crystal	space group	system	method	remark	result	experimental value
PbGe2Br6	R-3m	neutral Ge(i), supercell size: 36 atoms	GW (G0W0 from PBEsol)	doubtful	calculated width of the largest electronic gap close to EF 1.411 eV	-
cubic La2O3	Ia-3	-	LDA	-	calculated width of the largest electronic gap close to EF 3.345 eV; calculated gap between the highest occupied and lowest unoccupied levels 3.345 eV	La2O3 (C-form, Ia-3): optical gap = 5.6 eV (film, onset of strong absorption, UV absorption edge)
stishovite (silicon(IV) oxide)	-	-	LDA	-	calculated width of the largest electronic gap close to EF 5.566 eV; calculated gap between the highest occupied and lowest unoccupied levels 5.566 eV	optical gap = 8.75 eV (single crystal, 290 K, optical absorption threshold)
SrCa2O3	P-3m1	Se(O) (next to 3 Ca and 3 Sr), substitution level 1/12	HSE06	-	calculated width of the largest electronic gap close to EF 4.250 eV; calculated gap between the highest occupied and lowest unoccupied levels 4.250 eV	-